DFT results

Task: estimate the WC result for LaPdMnGe2 [I-4m2] (at 20 GPa).
Answer: net moment 0.61 μB per atom

Task: estimate the GGA-PBEsol result for Ti$_2$FeIr$_2$PdAl$_2$ [P$\bar{4}$m2, no. 115] ((001)-plane biaxial strain: -2%).
Answer: net moment 0.05 μB per atom

Q: What does GGA-PBEsol give for CaFe$_2$Si$_2$ [I4/mmm, no. 139] (uniaxial strain ∥ [100]: +2%)?
A: The net moment is 0.24 μB per atom.

Task: estimate the M06-SX result for IrPdO$_4$ [Cmmm, no. 65] ((001)-plane biaxial strain: +1.5%).
Answer: net moment 0.18 μB per atom

Task: estimate the WC result for MnHfF$_6$ [R$\bar{3}$, no. 148] (with the lattice vectors of MnTiF$_6$).
Answer: net moment 0.62 μB per atom

Task: estimate the BEEF-vdW result for inverse Heusler Fe$_2$CoSi.
Answer: net moment 1.25 μB per atom
As measured, Fe2CoSi (F-43m) has a saturation moment per atom of 1.3 μB (polycrystal, 1.8 K, SQUID magnetometry).

Q: What does BEEF-vdW give for Co$_3$Ag$_2$Cu [C2/m, no. 12]?
A: The net moment is 0.85 μB per atom.

Q: What does DFT-LDA give for AgMnInS$_3$ [P1, no. 1] ((001)-plane biaxial strain: +2%)?
A: The net moment is 0.00 μB per atom.

Q: What does TPSS give for Mn$_5$Hg$_3$S$_8$ [P3m1, no. 156] (remark: not the ground state)?
A: The net moment is 1.56 μB per atom.

Task: estimate the r²SCAN result for NiCu [P-6m2] (on the lattice of PdCu).
Answer: net moment 0.31 μB per atom

Q: What does GGA-PBEsol give for Sc$_2$MnAgC [P4/mmm, no. 123] (uniaxial strain ∥ [001]: +1.5%)?
A: The net moment is 0.00 μB per atom.

Q: What does DFT-LDA give for L12 MnNi$_3$ (uniaxial strain ∥ [110]: -1%)?
A: The net moment is 1.21 μB per atom.
In experiments on unstrained MnNi3 (Cu3Au type, Pm-3m), the saturation moment per atom is 1.1 μB (0 K, ordered).

Task: estimate the r2SCAN+rVV10 result for Ba2CuNiO4 [C2/m] (-1% biaxial strain in the (001) plane).
Answer: net moment 0.12 μB per atom

Task: estimate the GGA-PBEsol result for FeCo$_2$Mg$_4$ [I4/mmm, no. 139] (with the lattice vectors of FeCo$_2$Al$_4$).
Answer: net moment 0.34 μB per atom

Task: estimate the GGA-PBEsol result for Sc$_3$TiAu$_4$ [P4/mmm, no. 123].
Answer: net moment 0.11 μB per atom

Q: What does PBEsol+SOC give for CoNi$_3$ [R$\bar{3}$m, no. 166] ((0001)-plane biaxial strain: +2.4%)?
A: The net moment is 0.90 μB per atom.
Experimentally, unstrained Co0.25Ni0.75 (alloy, Fm-3m) has a saturation moment per atom of 0.89 μB.

Task: estimate the DFT-LDA result for Mn2Fe2PdNi [P2/m].
Answer: net moment 0.02 μB per atom

Task: estimate the r²SCAN result for FeF4 [Cmmm] (-0.75% uniaxial strain along [100]) (remark: not the ground state).
Answer: net moment 0.00 μB per atom

Task: estimate the HSE result for CdGdPtGe2 [I-4m2].
Answer: net moment 1.42 μB per atom

Q: What does r2SCAN+rVV10 give for SrCoS2O8 [C2/m] (on the lattice of BaCoS2O8)?
A: The net moment is 0.25 μB per atom.

Task: estimate the LAK result for VCo [Pm$\bar{3}$m, no. 221] (with the lattice vectors of VRu).
Answer: net moment 1.00 μB per atom

Task: estimate the DFT-LDA result for Y$_4$Fe$_4$B$_3$C [I4mm, no. 107] (remark: doubtful: the result may owe much to the strain of another method's geometry).
Answer: net moment 0.40 μB per atom

Q: What does LDA (VWN) give for RuSF [P3m1, no. 156]?
A: The net moment is 0.00 μB per atom.

Q: What does HSE give for FeCd$_2$ [Cmcm, no. 63]?
A: The net moment is 0.97 μB per atom.